NaCu3F7 (C2/c): theory against experiment

Volume: calculated: r²SCAN 11.86 Å³/atom; PET-OMat-S (machine-learned potential) 12.54 Å³/atom; r²SCAN+U+rVV10 11.64 Å³/atom; r²SCAN+U 11.84 Å³/atom | expt.: 12.06 Å³/atom (diffraction)